Calculated properties

HSE06+D3(BJ) gives C4H8N3O4As (space group P1) (P = 2 GPa) (remark: doubtful) an effective mass of electrons of 2.20 m₀. PBEsol+SOC gives Tl2MnF6 (space group P-3m1) a total magnetic moment per atom of 0.33 μ_B/atom. r²SCAN predicts that La2Ti2O5Se2 (space group I4/mmm) (using the La2Hf2O5Se2 cell parameters) has a median energy of optical transitions of 5.106 eV. LDA predicts that Bi4Sb3Se (space group Pm) (on the lattice of Bi4As3Se) has a density of states N(E) averaged over approximately EF ± 0.2 eV of 0.421 states/eV per atom. SevenNet-0 (machine-learned potential) predicts that layered perovskite dipotassium manganese tetrafluoride has a Voigt–Reuss–Hill shear modulus of 15.07 GPa, an E_Hill of 39.70 GPa, an elastic modulus C11 of 67.68 GPa, an elastic modulus C12 of 16.60 GPa, an elastic modulus C13 of 21.69 GPa and an elastic modulus C33 of 70.44 GPa. GGA-PBEsol gives GaAl5As6 (space group Pmm2) (at 2 GPa) (remark: doubtful) a static εr of 11.9. HSE gives SrPbSCl2 (space group P2/m) (using the SrCaSCl2 cell parameters) an effective mass of electrons of 0.53 m₀. GGA-PBEsol predicts that FrKMnF5 (space group Pmmm) ([001]–[100] shear strain: +3.6%) (remark: doubtful) has an effective mass of electrons of 8.59 m₀. r²SCAN gives BaAl2Sn2O8 (space group P-3) a calculated smallest valence-to-conduction band gap at the same k-point of 3.443 eV. r²SCAN predicts that Cs5AuO2Se (space group P4/mmm) has a Voigt–Reuss–Hill shear modulus of 8.51 GPa, an E_Hill of 22.56 GPa, an elastic modulus C11 of 37.45 GPa, an elastic modulus C12 of 8.48 GPa and an elastic modulus C13 of 13.93 GPa. MACE-MPA-0 (machine-learned potential) predicts that WCoGe (space group Pnma) has a Voigt–Reuss–Hill shear modulus of 72.38 GPa, an E_Hill of 197.2 GPa, a VRH Poisson's ratio of 0.362, a vL (polycrystal) of 5.048 km/s, a shear sound speed (polycrystalline) of 2.346 km/s and a Debye temperature ΘD from the average sound velocity of 332.2 K. vdW-DF2 predicts that Al2LaSi2 (space group P4/mmm) has an atomic volume of 21.2 Å^3/atom. SCAN predicts that Ba3HfGeO7 (space group I4mm) has a calculated band gap Eg of 2.90 eV. Measurements on Ba2YNbO6 (Fm-3m) find a highest zone-centre phonon of 806 cm⁻¹ (powder, Raman). r²SCAN predicts that double perovskite barium yttrium niobate (remark: without LO-TO splitting) has a highest Γ-point phonon frequency of 808 cm^-1. GW (G0W0 from PBE) predicts that C6H6BFO2 (space group P21/c) has a calculated band gap Eg of 6.37 eV. SG4 predicts that CaLaN (space group P4/nmm) (using the BaLaN cell parameters) has a density of states N(E) averaged over approximately EF ± 0.2 eV of 0.542 states/eV per atom. r²SCAN gives CoNiSi2 (space group Pmc21) (+1% biaxial strain in the (001) plane) a density of states N(E) averaged over approximately EF ± 0.2 eV of 0.311 states/eV per atom, a strain energy of 2.144 meV per atom and an average in-plane stress (tensile positive) of 2.809 GPa. GGA-PBEsol gives Nb4Ru4CN3 (space group P-1) an atomic volume of 11.8 Å^3/atom. MACE-MPA-0 (machine-learned potential) gives K6Bi2SC4O16 (space group Fd-3) a formation energy of -1.71 eV/atom. HSE gives NiCdF6 (space group R-3) (+1% uniaxial strain parallel to [0001]) an effective mass of electrons of 2.91 m₀. SevenNet-0 (machine-learned potential) predicts that Mo4HfSiN2 (space group P-6m2) has a lowest zone-centre optic mode frequency (negative when imaginary) of 48.26 cm^-1. r²SCAN gives CuGa2AsS2 (space group I-4m2) a lattice parameter along the a axis of 3.843 angstrom, a unit cell dimension c of 16.23 angstrom, a density of 4.738 g/cc and a mean NN distance of 2.333 angstrom. rSCAN gives CaSnCl4 (space group C2/m) an effective mass of electrons of 0.87 m₀. As measured, Cr2Al (I4/mmm) has a = 3.004, c = 8.646 Å (298 K) and a density of 5.633 g/cm³ (X-ray). r²SCAN gives C11b Cr2Al (space group I4/mmm) a lattice parameter along the a axis of 2.929 angstrom, a unit cell dimension c of 8.637 angstrom, a density of 5.870 g/cc, a mean NN distance of 2.443 angstrom, a shortest Cr–neighbor distance in the first coordination shell of 2.356 angstrom and a first-shell Cr bond distance (max.) of 2.356 angstrom.